Within DFT-r2SCAN, MgSb2O4 [P42/mbc, #135] is found to have a ρ of 5.11 g/cm3, a decomposition energy (negative if stable) of -53 meV/atom and a crystal binding energy relative to isolated atoms of 4.51 eV per atom. When it is measured, the density is 5.09 g/cm³.
Within DFT-PBE, ReZr2Mg [Fm-3m, #225] is found to have a mean atomic volume of 19.4 Å³/atom.
SnBa3S [Pnma, #62] was studied in r2SCAN+rVV10, where its theoretical band gap equals 0.31 eV.
AlLiRb2H6 [Fm-3m, #225] (element: Li, hole: whole) was studied in r2SCAN, with a whole hole, where its Li K-edge energy at the first inflection point (full core hole) equals 59.20 eV, its position of the lowest-energy peak in the lithium K-edge X-ray absorption spectrum calculated with a full 1s core hole equals 59.70 eV, its full-core-hole (FCH) Li 1s photoabsorption cross section at the lowest-energy peak equals 17.73 Mb and its energy of the strongest Li K-edge peak (full core hole) equals 59.70 eV.
Within DFT-r2SCAN, Y2CTe [R-3m, #166] is found to have a ρ of 5.88 g/cm3, a decomposition energy (negative if stable) of 6 meV/atom, a crystal binding energy relative to isolated atoms of 5.62 eV per atom and a D(EF) of 0.08 per eV per atom.
SrGeCl4 [Pmn21, #31] was studied in r2SCAN+rVV10, where its theoretical band gap equals 3.40 eV.
Within the learned potential PET-MAD, at its own relaxed structure and not DFT's, BiAcI [P4/nmm] is found to have an equilibrium volume predicted by a machine-learned interatomic potential of 38.21 Å³/atom, a formation energy from a machine learning potential at its own optimized geometries of -1.221 eV per atom and an energy relative to competing phases from a machine-learning potential at its own optimized geometries of 96 meV/atom.
Within DFT-r2SCAN, Ti2HgSrO6 [Pmc21, #26] is found to have a ρ of 6.72 g/cm3, a decomposition energy (negative if stable) of 48 meV/atom and a crystal binding energy relative to isolated atoms of 5.62 eV per atom.
CaMgSi2P4 [I-4] was studied in r2SCAN+rVV10, where its net magnetic moment μ equals 0.00 μ_B/atom.
Within DFT-r2SCAN, InMg5Si [P4/mmm, #123] is found to have a ρ(300 K) of 15.6 μΩ-cm.
Within r2SCAN+rVV10, Nb4C2PF2 [R3m, #160] is found to have a plasma frequency anisotropy (ωp,max − ωp,min) of 5.25 eV.
Within r2SCAN, for the best-conducting or the mean polarisation, CuSeS [P213, #198] is found to have a lowest plasmon excitation energy (polarization-averaged or polarized along the best-conducting direction) of 1.74 eV.
CuNa5O2Te [P4/mmm, #123] was studied in DFT-r2SCAN, where its formation energy equals -1.23 eV per atom.
GaCaSi [P-6m2, #187] (wavelength: 555, thickness: 10) was studied in DFT-PBEsol, where its smallest principal plasma frequency ħω_p equals 3.49 eV, its intermediate-to-maximum principal plasma frequency ratio equals 1, its reflectance at 555 nm equals 49 %, its plasmonic quality factor −ε1/ε2 at 555 nm equals 0.00, its color coordinate L* equals 75 and its redness (a*) equals -6.
Pt3Y5 [Pnma, #62] was studied in DFT-r2SCAN, where its net magnetic moment μ equals 0.00 μ_B/atom.
yavapaiite-type BaSnP2O8 was studied in DFT-r2SCAN, where its mean atomic volume equals 14.2 Å³/atom. In experiments on it, the volume is 14.13 Å³/atom (293 K, diffraction).
MgTl2SiSe4 [Cm, #8] was studied in r2SCAN+rVV10, where its net magnetic moment μ equals 0.00 μ_B/atom.
Within PBE0, hafnium molybdate (HfMo2O8) [P4/nnc, #126] is found to have a net magnetic moment μ of 0.00 μ_B/atom.
VAgRb2S4 [Fddd, #70] was studied in r2SCAN+rVV10, where its formation energy equals -1.12 eV per atom.
Mg2IrPt [Fm-3m] was studied in phonons alone in PBEsol, at 300 K, where its electron λ_mfp(300 K) equals 33.8 nm.
ZrCuKS3 [Cmcm, #63] was studied in derived from perturbation theory for the dielectric response (r2SCAN), where its largest principal refractive index equals 2.95 and its largest principal component of the Born dynamical charge on zirconium equals 7.74 e.
Within r2SCAN+rVV10, Rb2Ti2O5 [C2/m] is found to have a formation energy of -2.90 eV per atom.
Within DFT-r2SCAN, ZnBaPF [P4/nmm, #129] is found to have an εs of 15.9.
SnGa4TeSe3 [Pnma, #62] was studied in r2SCAN+rVV10, where its formation energy equals -0.52 eV per atom.
In3AsSe2S [R3m, #160] was studied in DFT-r2SCAN, where its electronic part of the relative permittivity at the r²SCAN level equals 9.01.
PbIn3Tl2Ba5 [P-6m2, #187] was studied in DFT-PBEsol, where its electron-phonon-coupling-weighted log-average phonon energy equals 6.8 meV, its London penetration depth λL in the clean limit equals 122 nm, its clean-limit coherence length equals 742 nm and its electron–phonon coupling constant times mean square phonon energy equals 33 meV².
alpha-gallium(III) arsenate [P3121, #152] was studied in DFT-HSE06, where its formation energy equals -1.58 eV per atom. Experimentally, it has a formation enthalpy of -240.6 kcal/mol (298 K).
Within DFT-r2SCAN, CsKNb2O6 [R3m] is found to have a theoretical band gap of 3.21 eV.
Nb3SbS6 [Cm] was studied in DFT-r2SCAN, where its theoretical band gap equals 0.30 eV.
Within DFT-HSE06, Ca3C3Cl2 [Cmcm] is found to have a theoretical smallest direct gap of 2.08 eV.
Within HSE06 with spin-orbit coupling, NiScAs [F-43m, #216] is found to have an Eg,dir − Eg (HSE06+SOC) of 0.94 eV and a HSE06 energy gap without minus with spin-orbit interaction of 0.03 eV.
Within DFT-HSE06, TaBa2TlO6 [C2/m, #12] is found to have a theoretical smallest direct gap of 3.99 eV.